{"compound": "In2BiBr", "space_group": "Imm2", "system": "(001) plane strained biaxially by +2.25%", "method": "PBEsol", "unit cell dimension a [Å]": 4.120, "lattice parameter b [Å]": 4.577, "unit cell dimension c [Å]": 13.03, "mass per unit volume [g cm⁻³]": 7.010, "mean NN distance [Å]": 2.967, "minimum first-shell distance around Br [Å]": 3.080}
{"compound": "Li4In2GaAs", "space_group": "R-3m", "system": "+0.8% uniaxial deformation along [11-20]", "method": "PBEsol", "unit cell dimension a [Å]": 4.584, "unit cell dimension c [Å]": 22.65, "mass per unit volume [g cm⁻³]": 4.829, "mean NN distance [Å]": 2.729, "minimum first-shell distance around As [Å]": 2.664, "d_max from As to its first coordination shell [Å]": 2.785}
{"compound": "In2GaAl2P5", "space_group": "R3m", "system": "+2.4% uniaxial deformation along [1-100]", "method": "r2SCAN", "unit cell dimension a [Å]": 4.053, "unit cell dimension c [Å]": 48.75, "mass per unit volume [g cm⁻³]": 3.708, "mean NN distance [Å]": 2.401, "minimum first-shell distance around Al [Å]": 2.357, "d_max from Al to its first coordination shell [Å]": 2.446}
{"compound": "AgPdCrF6", "space_group": "P-31c", "method": "PBE+U", "unit cell dimension a [Å]": 5.661, "unit cell dimension c [Å]": 8.997}
{"compound": "orthorhombic SiS2", "space_group": "Ibam", "system": "-2.25% uniaxial strain along [010]", "expt.": "SiS2 (Ibam): a = 5.564 Å (structure determination, on the paper's own axes); unstrained SiS2 (orthorhombic, Ibam): density = 2.04 g/cm³", "method": "PBE+D3(BJ)", "unit cell dimension a [Å]": 5.485, "lattice parameter b [Å]": 9.331, "unit cell dimension c [Å]": 5.525, "mass per unit volume [g cm⁻³]": 2.166, "mean NN distance [Å]": 2.140, "minimum first-shell distance around Si [Å]": 2.140}
{"compound": "CaYMn2O6", "space_group": "Pmn21", "method": "PBE+U", "unit cell dimension a [Å]": 7.540, "lattice parameter b [Å]": 5.557, "unit cell dimension c [Å]": 5.348}
{"compound": "ScAlN2", "space_group": "C2/m", "system": "-1% uniaxial strain along [001]", "method": "PBEsol", "unit cell dimension a [Å]": 10.04, "lattice parameter b [Å]": 3.029, "unit cell dimension c [Å]": 5.206, "mass per unit volume [g cm⁻³]": 4.250, "mean NN distance [Å]": 2.091, "minimum first-shell distance around N [Å]": 2.058}
{"compound": "HfZr2TiN4", "space_group": "C2/m", "system": "-1% uniaxial deformation along [001]", "method": "r2SCAN", "unit cell dimension a [Å]": 10.57, "lattice parameter b [Å]": 3.181, "unit cell dimension c [Å]": 5.448, "mass per unit volume [g cm⁻³]": 8.546, "mean NN distance [Å]": 2.210, "minimum first-shell distance around Hf [Å]": 2.202}